First-principles data

At the HISS+SOC level, orthorhombic C2Nb2Ti (space group Immm, orthorhombic) shows a mean atomic volume of 13 Å³/atom.

According to DFT (LDA), tetragonal LaP2Rh2 (space group I4/mmm, tetragonal) has a DOS near EF (about ±0.2 eV) of 0.718 states/eV per atom.

At the DFT-PBEsol level, orthorhombic Al2IrRu2Ti (space group Cmmm, orthorhombic) shows a lowest zone-center optical phonon frequency (negative if imaginary) of 121.5 cm⁻¹.

According to DFT-PBEsol, orthorhombic BeSe4TeZn4 (space group Imm2, orthorhombic) has a mean atomic volume of 22 Å³/atom.

According to DFT (LDA), LaAgMgCd4 (space group P4/mmm) has a DOS near EF (about ±0.2 eV) of 0.728 states/eV per atom.

According to DFT-PBEsol, FePtMnNi5 (space group P4/mmm) has an aggregate shear-wave velocity VS of 3.083 km/s and a Debye temperature from elastic wave velocities of 455.2 K.

According to optB88-vdW, Ag2Pd3Zn (space group P4/mmm) has a DOS near EF (about ±0.2 eV) of 0.305 states/eV per atom.

At the MACE-MPA-0 (machine-learned potential) level, monoclinic KLiO2Tl2 (space group Cm, monoclinic) shows a mean atomic volume of 22 Å³/atom.

At the DFT-PBEsol level, monoclinic lithium hafnate (Li2HfO3) (space group C2/m, monoclinic) shows an orientationally averaged electronic relative permittivity εr,∞ of 3.873 and a direction-averaged n(0) of 1.968.

According to rVV10, trigonal AuSr2 (space group P-3m1, trigonal) has a calculated band gap of 0.0 eV.

According to DD-PBE0, BiTaO4 (space group Cm) has a calculated band gap of 4.6 eV. As measured, BiTaO4 (P-1) has a band gap of 3.06 eV (powder, UV-vis diffuse reflectance).

According to DFT-r2SCAN, orthorhombic tantalum digermanide (TaGe2) (space group Fddd, orthorhombic) has a DOS near EF (about ±0.2 eV) of 0.301 states/eV per atom.